We ran vdW-DF-C09 on trigonal HfZrTiN₃ (hafnium zirconium titanium nitride) (P3m1, No. 156) (remark: doubtful: it includes the strain energy of another functional's geometry) and found that its formation energy per atom is -2.2 eV per atom. We ran LDA+SOC on tetragonal Cu₃Mg₂CdAs₄ (copper magnesium cadmium arsenide) (P4̄2m, No. 111) (lattice fixed to that of Cu₃Mg₂CdP₄) and found that its D(E) averaged from about 0.2 eV below to about 0.2 eV above EF is 0.409 states/eV per atom. When a two-dimensional (2D) nanosheet of SnGeSeTe (uniaxially strained by +1.6% along a shortest lattice vector, transverse dimensions unchanged) is calculated with LDA (remark: doubtful), the electron affinity χ is 3.6 eV. When monoclinic H₄MnO₂BrCl (Cm, No. 8) (under uniaxial strain of +1.5% in the [010] direction) is calculated with PBE (remark: doubtful), the hole effective mass (harmonic mean over directions) is 2.048 mₑ. When AgF2 (P21/c) is calculated with PBE+D3(BJ), the volume per atom is 15 Å3/atom. When AgF2 (Pbca) is measured, the volume is 13.80 Å³/atom (diffraction). We ran PBE on monoclinic SiGe₅N₈ (Pm, No. 6) (under uniaxial strain of +0.8% in the [010] direction) and found that its E_strain is 0.861 meV atom⁻¹ and its stress along the uniaxial loading direction (positive for tension) is 2.929 GPa. When tetragonal In₅P₄As (I4̄m2, No. 119) ((001) plane strained biaxially by -0.75%) is calculated with PBE (remark: doubtful: the gap is so narrow that the bands may be inverted), the electron band mass is 0.02 mₑ. We ran PET-OMat-S (machine-learned potential) on tetragonal Sr₂HfPbO₆ (strontium hafnium lead oxide) (P4/mmm, No. 123) and found that its volume per atom is 15 Å3/atom.